Calculated properties

| crystal | space group | case | measured | functional | result |
|---|---|---|---|---|---|
| layered alpha-lithium metaaluminate | - | strained +3.38% in shear between [0001] and [1-100] | - | HSE06@PBE | calculated band gap Eg 8.27 eV |
| delta-AuSn | - | +1.6% (11-20) biaxial strain, out-of-plane dimension fixed | - | DFT-PBEsol | density of states within about 0.2 eV of the Fermi energy 0.337 states/eV per atom; ⟨vF⟩ 11.37 10⁵ m/s; ħω_p (directional average) 7.261 eV; mean ρ0 × λ over crystal directions 11.13 10⁻¹⁶ Ω m²; mean in-plane stress (negative in compression) 2.941 GPa |
| cubic K2SiF6 | Fm-3m | at 6 GPa | K2SiF6 (Fm-3m) at ambient pressure: optical gap = 9.6 eV (powder, 7.3 K, exciton peak in synchrotron VUV luminescence excitation spectrum) | DFT-PBEsol | calculated band gap Eg 8.33 eV |
| rutile-type osmium(IV) oxide | - | (001) in-plane biaxial strain of +2% | - | DFT-r2SCAN | c-axis resistivity–mean free path product 18.48 10⁻¹⁶ Ω m²; strain energy Es 12.25 meV/atom; mean in-plane stress (negative in compression) 9.110 GPa |